First-principles data

Compound, Space group, System, Theory, Remark, Result, lab value
MgCd2HgS4, "I-42m, no. 121", -, GGA-PBEsol, -, formation energy -0.72 eV per atom, -
HfPtS3Se, Cm, -, rVV10, -, bulk modulus 38 GPa, -
BaLaAuS3, "Cmcm, no. 63", -, HSE06, -, density 6.058 g/cm³; mean distance to the nearest neighbour 2.686 Å; lattice constant a 4.214 Å; lattice constant b 13.77 Å; lattice constant c 10.76 Å; mean distance from the Au site to its 4 nearest neighbours 2.547 Å, -
CaYIr3Rh, "R3m, no. 160", -, GGA-PBEsol, -, bulk modulus 191 GPa, -
KAg2PO4, I-42m, -, HSE06, -, density 4.909 g/cm³; mean distance to the nearest neighbour 1.925 Å; lattice constant a 5.786 Å; lattice constant c 7.068 Å; mean distance from the O site to its first shell of neighbours 1.549 Å, -
SrSi2, P4332, -, r²SCAN, -, volume 23.3 Å³ per atom, volume 23.26 Å³/atom (diffraction)
SrTiSi2O7, "Cmcm, no. 63", "uniaxial strain ∥ [001]: +1.5%, transverse dimensions constant", GGA-PBEsol, -, static dielectric constant 11.3, -
Ba3NP, "P6_3/mmc, no. 194", -, PET-OMAD-S+D3(BJ) (machine-learned potential), -, volume 27.1 Å³ per atom, -
Ca2FeO3, "P-3m1, no. 164", -, SevenNet-0 (machine-learned potential), -, lowest optical phonon at the zone centre (negative if imaginary) 118.6 cm⁻¹, -
SrPbV2O8, "P-3, no. 147", keeping the SrGeV2O8 lattice, CAM-B3LYP+SOC, -, theoretical smallest direct gap 7.320 eV, -
Mo6PtCu, "Pm-3, no. 200", -, WC, -, density of states within about 0.2 eV of the Fermi level 0.825 states/eV per atom, -
LaZnN, "P4_2/mmc, no. 131", -, HSE06, -, density of states within about 0.2 eV of the Fermi level 0.431 states/eV per atom, -
ordered Mg0.25Hg0.75S, "P3m1, no. 156", -, vdW-DF-cx, without LO-TO splitting, highest zone-center phonon frequency 348 cm⁻¹, -
Sc2HfO2, Immm, -, GGA-PBEsol, -, formation energy -2.29 eV per atom, -
ZrNbAl4, "F-43m, no. 216", -, MACE-MPA-0 (machine-learned potential), without LO-TO splitting, highest zone-center phonon frequency 488 cm⁻¹, -
AlW3, "P4/mmm, no. 123", -, HISS, -, volume 15.3 Å³ per atom, -
Ga3AsN2, "Cmc2_1, no. 36", -, GGA-PBEsol, -, volume 14.3 Å³ per atom, -
Na2In2S3Te, "C2, no. 5", -, SevenNet-0+D3(BJ) (machine-learned potential), doubtful: it relaxed to a cell whose proportions differ from the given one's by over 8%, formation energy -0.84 eV per atom, -
Ti3Se5Te, "P3m1, no. 156", keeping the Zr3Se5Te lattice, rVV10, -, theoretical band gap 0.00 eV, -
NaLi3Sr2Se4, "Cm, no. 8", -, GGA-PBEsol, -, static dielectric constant 9.9, -
rocksalt zirconium mononitride, "Fm-3m, no. 225", (110)-plane biaxial strain: -1.6%, LDA, -, "density of states within about 0.2 eV of the Fermi level 0.310 states/eV per atom; mean Fermi velocity 10.53 10⁵ m/s; energy relative to the unstrained cell 9.972 meV/atom; mean in-plane stress, positive in tension -8.995 GPa", -
InGa2AlP4, P-4m2, +0.5% biaxial strain in the (001) plane, r²SCAN, -, lattice constant a 3.951 Å; lattice constant c 11.12 Å; density 3.875 g/cm³; mean distance to the nearest neighbour 2.397 Å; shortest distance from P to its first shell of neighbours 2.377 Å; longest distance from P to its first shell of neighbours 2.522 Å, -
NbIr, "P4/mmm, no. 123", "+1.6% biaxial strain in (110), no Poisson relaxation", r²SCAN, -, "density of states within about 0.2 eV of the Fermi level 0.809 states/eV per atom; mean Fermi velocity 6.219 10⁵ m/s; energy relative to the unstrained cell 14.79 meV/atom; mean in-plane stress, positive in tension 8.985 GPa", -
SnGe2SeTe2, "P3m1, no. 156", -, HSE06, -, theoretical band gap 0.70 eV, -